Simulation summary

We ran r2SCAN+rVV10 on SbPbF7 (space group P-1) and found that its volume is 13.5 Å³ per atom. When HfZrTi6Mn4 (space group I4/mmm) (at 5 GPa) is calculated with HSE06, the volume is 14.9 Å³ per atom. We ran r2SCAN on Sc₄SiO₈ (space group C2/m, monoclinic) and found that its volume is 11.4 Å³ per atom. When Ni₂B (space group I4/mcm, tetragonal) (-0.5% uniaxial strain along [001]) is calculated with mBEEF, the volume is 8.4 Å³ per atom. In experiments on unstrained Ni2B (I4/mcm), the volume is 8.82 Å³/atom (diffraction). We ran PET-OMat-S (machine-learned potential) on ordered Al₀.₅In₀.₅B₄P₃Sb₂ (space group Pm, monoclinic) (+2% uniaxial strain along [010]) and found that its volume is 16.7 Å³ per atom. We ran LDA on rosiaite-type PbSb₂O₆ (+0.75% uniaxial strain along [1-100]) and found that its volume is 14.6 Å³ per atom. When unstrained PbSb2O6 (P-31m) is measured, the volume is 14.49 Å³/atom (diffraction). When Cu₅Ir (space group Cmmm, orthorhombic) is calculated with PET-OMat-S (machine-learned potential), the volume is 12.4 Å³ per atom. We ran PET-OMat-S (machine-learned potential) on B₅P₂BiSb₂ (space group R3m, rhombohedral) and found that its volume is 16.2 Å³ per atom. When Cu₄Zn₃ (space group Immm, orthorhombic) (at 2.5 GPa) is calculated with r2SCAN, the volume is 12.1 Å³ per atom. We ran MACE-MPA-0 (machine-learned potential) on ordered PbZnSe₀.₅Te₁.₅ (space group P4̄m2, tetragonal) and found that its volume is 36.0 Å³ per atom. We ran SevenNet-0 (machine-learned potential) on Gd2AgZn (space group P4/mmm) (+2% biaxial strain in the (001) plane) and found that its volume is 24.5 Å³ per atom. When CoCuSn₃ (space group P6₃mc, hexagonal) is calculated with r2SCAN, the volume is 19.3 Å³ per atom. We ran PET-MAD-S 1.6 (machine-learned potential) on ordered InTe₀.₅Se₀.₅ (space group Ima2, orthorhombic) and found that its volume is 30.9 Å³ per atom. We ran r2SCAN on TcPt₃O₆ (space group Cmmm, orthorhombic) and found that its volume is 11.3 Å³ per atom. We ran r2SCAN on ZrTi₂VC₄ (space group C2/m, monoclinic) and found that its volume is 10.6 Å³ per atom. When SnGe2 (space group C2221) is calculated with GFN1-xTB (tight binding) (remark: doubtful: it relaxed to a cell whose proportions differ from the given one's by over 8%), the volume is 21.7 Å³ per atom.